{"formula": "trigonal Hf2TiSiC4", "sg": "P3m1, no. 156", "xc": "optB88-vdW", "hole mass (harmonic mean over directions) [m_e]": 3.138}
{"formula": "monoclinic MnSnSe4", "sg": "P2/m, no. 10", "case": "freestanding sheet, 2L", "xc": "LDA", "magnetic moment [μB per atom]": 0.48}
{"formula": "orthorhombic Na2CuAs", "sg": "Cmcm, no. 63", "case": "neutral missing copper atom, supercell of 32 atoms", "xc": "optB86b-vdW+U", "remark": "doubtful", "net spin moment of the cell [μB]": 0.260, "largest spin moment on one atom [μB]": 0.039}
{"formula": "orthorhombic Zn2SnGeN4", "sg": "Pmn21, no. 31", "case": "substitutional sulfur on the nitrogen site (site 1 of 3), 1-in-16 replacement", "xc": "PBEsol+U", "calculated widest gap near the Fermi level [eV]": 0.696, "calculated gap between filled and empty levels [eV]": 0.000}
{"formula": "ZrTiO4", "sg": "Pmc21", "xc": "PBEsol", "onset of strong absorption (10 per μm) [eV]": 3.356, "reflectance at 589 nm [%]": 17.58, "refractive index at 589 nm": 2.444, "extinction coefficient at 589 nm": 0.000, "refractive index at 193 nm": 2.348, "expt.": "ZrTiO4 (Pbcn): refractive index 2.2 (film, at 500 nm)"}
{"formula": "tetragonal niobium oxide arsenate (NbAsO5)", "sg": "P4/n, no. 85", "xc": "r2SCAN", "calculated band gap [eV]": 3.66}
{"formula": "RuIr3", "sg": "P63/mmc", "xc": "PBEsol", "lattice constant a [Å]": 5.429, "lattice constant c [Å]": 4.353}
{"formula": "Fe8Si", "sg": "I4/mmm", "case": "(101) surface, 9.3 Å film", "xc": "r2SCAN", "magnetic moment [μB per atom]": 2.34}
{"formula": "tetragonal Fe4Pd5", "sg": "I4/mmm, no. 139", "xc": "r2SCAN+rVV10", "remark": "doubtful: it includes the strain energy of another functional's geometry", "formation energy [eV per atom]": -0.09}
{"formula": "hexagonal Mg7Ga4", "sg": "P-6m2, no. 187", "xc": "HLE17", "density of states within about 0.4 eV of the Fermi level [states/eV per atom]": 0.313}
{"formula": "tetragonal Sn3Sb2As", "sg": "I4/mmm, no. 139", "case": "(110) facet, 12.0 Å thick film", "xc": "LDA", "remark": "doubtful: it includes the strain energy of another functional's geometry", "surface energy [J/m²]": 0.45}
{"formula": "CoPtCu4", "sg": "P-3m1", "case": "(10-10) surface, 4.5 Å film", "xc": "PBEsol+DMFT", "largest lasting moment of a d shell in the paramagnet [μB]": 1.540, "largest instantaneous moment of a d shell [μB]": 1.855, "mass enhancement of the quasiparticles": 4.266}
{"formula": "orthorhombic Cu3ZnAl2", "sg": "Imma, no. 74", "case": "neutral zinc-on-copper antisite (14-fold site), 24-atom supercell, referenced to the pure elements", "xc": "PBEsol", "formation energy [eV]": 0.88}
{"formula": "Y3NiCu2Al3", "sg": "P-62m", "case": "(10-10) surface, 18.0 Å film", "xc": "HSE06", "calculated band gap [eV]": 0.00}
{"formula": "orthorhombic Sr2PdAuZn2", "sg": "Pmc21, no. 26", "xc": "r2SCAN", "volume [Å³ per atom]": 22.9}
{"formula": "tetragonal EuFCl", "sg": "P4/nmm, no. 129", "case": "substitutional bromine on the chlorine site, 1-in-8 replacement", "xc": "OFR2", "net spin moment of the cell [μB]": 56, "largest spin moment on one atom [μB]": 6.477}
{"formula": "LaIrCoSi2", "sg": "I-4m2", "xc": "PBEsol", "density of states within about 0.4 eV of the Fermi level [states/eV per atom]": 0.574}
{"formula": "Ru2CoCu", "sg": "P-6m2", "xc": "HSE06", "calculated band gap [eV]": 0.00}
{"formula": "Sn4Cd2Te5S", "sg": "Cmmm", "xc": "LDA", "remark": "doubtful: the cell and its end members may not have kept one structure", "energy of mixing from Sn2CdS3 and Sn2CdTe3 in the I4/mmm structure [meV/atom]": 35.47}
{"formula": "tetragonal strontium orthostannate (Sr2SnO4)", "sg": "P42/ncm, no. 138", "xc": "LC-ωPBE", "calculated widest gap near the Fermi level [eV]": 10.09, "calculated gap between filled and empty levels [eV]": 10.09, "expt.": "Sr2SnO4 (Cmce): optical gap 4.6 eV (roughly, at an unstated temperature, by optical absorption)"}
{"formula": "MgLaIr2Ge2", "sg": "P-3m1", "xc": "HSE06", "remark": "doubtful: it includes the strain energy of another functional's geometry", "formation energy [eV per atom]": -0.73}
{"formula": "tetragonal CrPO5", "sg": "P4/n, no. 85", "xc": "LDA", "largest spin moment on one atom [μB]": 0.713}
{"formula": "rhombohedral BFO", "sg": "R3c, no. 161", "case": "substitutional lutetium on the bismuth site, 1-in-8 replacement", "xc": "r2SCAN+rVV10", "remark": "doubtful: it includes the strain energy of another functional's geometry", "substitution energy [eV]": -5.97}
{"formula": "Ba4LaO5", "sg": "I4", "case": "(100) surface, 12.8 Å film", "xc": "r2SCAN", "density of states within about 0.2 eV of the Fermi level [states/eV per atom]": 0.266}